At the TASK level, the Ru_Zn defect in kesterite-type Cu2ZnGeS4 (1/4 substitution) shows a cell spin magnetic moment of 2 μ_B and a maximum local spin moment of 1.459 μ_B.
At the HSE06 hybrid DFT level, the As_Si defect (site 3 of 5) in monoclinic Si5C (P2/m) (1/20 substitution) shows a substitution energy E_sub of -0.19 eV.
According to HSEsol, the C_B defect in trigonal Hf4In2BN (P-3m1) (1/4 substitution) has an electronic DOS in a window of about ±0.4 eV centered on the Fermi energy of 0.272 states/eV per atom.
At the vdW-DF2 level, tetragonal NbVMn2 (P4/mmm) (remark: doubtful: it includes the strain energy of another functional's geometry) shows a heat of formation of -0.14 eV/atom.
At the r2SCAN meta-GGA level, monoclinic La2Co2PbGe3Si2 (C2) shows an average distance between Ge and its 2 nearest neighbours of 2.373 Å and an average distance between Pb and its 2 nearest neighbours of 2.574 Å.
At the r2SCAN meta-GGA level, hexagonal BaMgCu (P-62m) shows an electronic DOS in a window of about ±0.4 eV centered on the Fermi energy of 0.674 states/eV per atom.
According to vdW-DF3-opt2, the Sn_Si× defect (site 2 of 4) in orthorhombic ordered Si0.5Ge0.25Sn0.25 (Pmm2) (cell size N_atoms = 32) has an electronic DOS in a window of about ±0.4 eV centered on the Fermi energy of 0.125 states/eV per atom.
According to r2SCAN+SOC, orthorhombic Mg2ZrIr3 (Cmmm) has a calculated VBM–CBM gap of 0.00 eV.
At the r2SCAN meta-GGA level, Br substituting for C in rock-salt HfC (Fm-3m) (1 in 16) shows an electronic DOS in a window of about ±0.4 eV centered on the Fermi energy of 0.190 states/eV per atom.
At the HSE06 hybrid DFT level, monoclinic Na2H2Cl3F (Pm) shows a volumetric mass density of 1.814 g cm⁻³, an average distance from each atom to its closest neighbor of 1.727 Å, an average nearest-neighbor distance for fluorine atoms of 0.990 Å and an average nearest-neighbor distance for chlorine atoms of 1.649 Å.
According to DFT (PBEsol), the K_Ba defect in hexagonal ordered BaZnSi0.5Sn0.5 (P-6m2) (1/8 substitution) has a lattice parameter a of 4.470 Å, a c-axis lattice parameter of 9.801 Å, an avg. dopant–NN distance (12 neighbors) of 3.572 Å and a relative change in volume per atom of 0.037 %.
According to TASK, triclinic MgAl2S2Se2 (P1) has a me* of 0.44 m_e.
According to r2SCAN meta-GGA, hexagonal WB4 (P63/mmc) has an electronic DOS in a window of about ±0.2 eV centered on the Fermi energy of 0.094 states/eV per atom.
According to DFT-LDA, the (110) surface plane of orthorhombic Ru2AgCu3 (Amm2) (slab thickness = 4.4 Å) has a work function of 5.04 eV.
According to DFT-LDA, monoclinic HfMoO5 (Pm) has a me* of 0.89 m_e.
According to SOGGA11, Co substituting for Ge in alpha-GeSe (Pnma) (1 in 16) (remark: doubtful: it includes the strain energy of another functional's geometry) has a substitution energy E_sub of 0.84 eV.
According to r2SCAN meta-GGA, the Vac_Zn× defect (next to 4 Te) in orthorhombic ordered Cd0.25Zn0.75Se0.5Te0.5 (Pmm2) (cell size N_atoms = 32) has an average outward displacement of the defect's nearest neighbors of -0.192 Å and a largest atomic shift in the host crystal of 0.206 Å.
At the PET-OMAD-S (machine-learned potential) level, the Vac_Sr× defect (next to 4 Au and 8 P) in orthorhombic SrAuP (Pmmm) (24-atom supercell, referenced to the pure elements) shows a formation energy of 3.36 eV.
According to DFT (PBEsol), orthorhombic FeNi3B2 (Fmm2) has an electronic DOS in a window of about ±0.4 eV centered on the Fermi energy of 0.799 states/eV per atom, a spin polarization near the Fermi level of -24.51 % and a maximum local spin moment of 1.665 μ_B.
At the DFT (PBEsol) level, the Cu_Cr defect in hexagonal MoCrC2 (P63/mmc) (1/8 substitution) (remark: doubtful) shows a lattice parameter a of 2.840 Å, a c-axis lattice parameter of 10.71 Å, an avg. dopant–NN distance (6 neighbors) of 2.121 Å and a relative change in volume per atom of 1.070 %.
At the rVV10 level, a sheet of Nb2WS5Se (Cm) (2 layers) (remark: doubtful) shows a work function of 6.11 eV.
At the DFT (PBEsol) level, the (110) surface plane of monoclinic Sr4Cu2Al3 (C2/m) (slab thickness = 15.5 Å) shows a surface energy γ of 0.80 J/m2.
At the HSE06 hybrid DFT level, monoclinic IrRh5Co8 (C2) shows a magnetic moment per atom of 1.60 Bohr magnetons per atom.
At the r2SCAN meta-GGA level, the (100) surface plane of tetragonal IrRh2Zn (I4/mmm) (slab thickness = 7.6 Å) shows an electronic DOS in a window of about ±0.2 eV centered on the Fermi energy of 1.019 states/eV per atom.
At the DFT-LDA level, ZrSnS2Se2 (Cc) shows a calculated occupied-unoccupied gap of 0.000 eV.
According to HSE06 hybrid DFT, the (11-20) surface plane of trigonal NiCu5 (P-3m1) (slab thickness = 6.3 Å) has a calculated VBM–CBM gap of 0.00 eV.
According to r2SCAN+SOC, the Vac_Te× defect in rhombohedral Y2PTe (R-3m) (28-atom supercell, referenced to the pure elements) (remark: doubtful: it includes the strain energy of another functional's geometry) has a formation energy of 3.95 eV.
According to r2SCAN meta-GGA, the Ti_Zr defect in trigonal Hf3Zr3VBi2 (P31m) (1/9 substitution) has a substitution energy E_sub of 0.57 eV.
According to r2SCAN meta-GGA, cubic Cr3Ni (Pm-3n) has an electronic DOS in a window of about ±0.4 eV centered on the Fermi energy of 1.348 states/eV per atom.
According to HSEsol, the (110) surface plane of tetragonal RhNi3Al4 (P4/mmm) (slab thickness = 8.2 Å) has a calculated VBM–CBM gap of 0.00 eV.
According to HSEsol, 1T-TiSe2 has a calculated VBM–CBM gap of 0.00 eV. When it is measured, the band gap is 0.08 eV (1T, normal state (1x1x1), 300 K, ARPES).
At the DFT (PBEsol) level, the Re_Ge defect in monoclinic Ag2GeS3 (Cm) (1/6 substitution) (remark: doubtful: the moment doesn't fit the electron count, so bands are partly filled on this k-mesh) shows a calculated largest gap near EF of 0.225 eV and a calculated occupied-unoccupied gap of 0.000 eV. As measured, undoped Ag2GeS3 (Cmc21) has a band gap of 2.04 eV (powder, UV-vis diffuse reflectance).